Formula, Symmetry, Theory, Lattice constant a [Å], observed
sulvanite Cu₃NbS₄, -, BLYP, 5.693, "a = 5.5 Å (294 K, diffraction)"
cubic CsSnCl3, Pm-3m, LAK, 5.618, a = 5.589 Å (powder XRD)